DFT results

SevenNet-l3i5 (machine-learned potential) predicts that Ba2 Ni1 O4 (space group #227) (remark: without LO-TO splitting) has a maximum zone-center phonon frequency (no LO-TO splitting) of 572 cm-1. BEEF-vdW predicts that Pu2InGe (space group P4/mmm) (remark: not the ground state) has a total magnetic moment per atom of 0.0 μB per atom. PET-OMat-S (machine-learned potential) predicts that Al2 B1 C1 Mn6 (space group #166) has a bulk modulus of 161 GPa. GGA-PBEsol gives Br6 Ca1 Ni1 (space group #148) a frequency of the lowest Γ-point optical mode (negative values denote imaginary frequencies) of 48.56 cm-1. r²SCAN gives Hf3 Si2 (space group #127) a unit-cell edge length a of 6.999 Å, a length of lattice vector c of 3.661 Å, a ρ of 10.96 g/cc and an average nearest-neighbor distance of 2.621 Å. Experimentally, it has a = 6.988, c = 3.675 Å (X-ray diffraction) and a density of 10.92 g/cm³ (U3Si2 type). r2SCAN+D3(BJ) predicts that gray Se has a ρ of 4.854 g/cc, an average nearest-neighbor distance of 2.384 Å, a unit-cell edge length a of 4.317 Å, a length of lattice vector c of 5.021 Å and a shortest Se–X distance (X any atom) of 2.384 Å. As measured, Se (P3121) has a density of 4.81 g/cm³ (gray (metallic), hexagonal, 293 K) and a = 4.366, c = 4.954 Å (γ, A8, 298 K). r²SCAN predicts that Ca2LaNbO6 (space group C2/m) has a volume of 14 A^3/atom. G0W0+BSE gives a 2D form of ordered MoS1.5Te0.5 an electron–hole binding energy of the lowest direct excitonic state of 0.493 eV and an E_opt (first bright exciton) of 1.852 eV. LDA predicts that As2 Co1 Rh1 (space group #164) has an electronic density of states near the Fermi level (within about 0.2 eV) of 0.648 states/eV per atom and an average Fermi velocity of 4.988 10⁵ m/s. PET-OMat-S (machine-learned potential) gives Au2 Cu5 Ni1 (space group #47) a heat of formation of 0.0 eV/atom. HSE predicts that In7 Pb5 (space group #25) has an electronic density of states near the Fermi level (within about 0.4 eV) of 0.408 states/eV per atom. TASK gives YAsTe (space group Pnma) (+3% shear strain between [001] and [100]) (remark: doubtful: the cells may differ in a second way, such as a distortion that only some of them made, so their differences needn't come from the stated change) a R at 589 nm of 39.40 %, an index of refraction n for 589 nm light of 3.951, an extinction coefficient k at 589 nm of 1.252, an index of refraction n for 193 nm light of 1.627 and an extinction coefficient k at 193 nm of 2.280. PBEsol+DMFT gives C1 N1 Nb1 Zr1 (space group #51) a long-time d-shell moment in the paramagnet (maximum over sites) of 0.027 μ_B, a maximum short-time (τ = 0) d-shell moment of 1.645 μ_B and a QP mass enhancement of 1.040. r²SCAN predicts that Al5 Ga1 N1 P5 (space group #156) has a hole effective mass mh* harmonically averaged over directions of 0.361 m0. GGA-PBEsol gives Ni3Bi (space group I4/mmm) a heat of formation of 0.1 eV/atom. r²SCAN predicts that InCuSb (space group F-43m) has a bulk modulus of 73 GPa.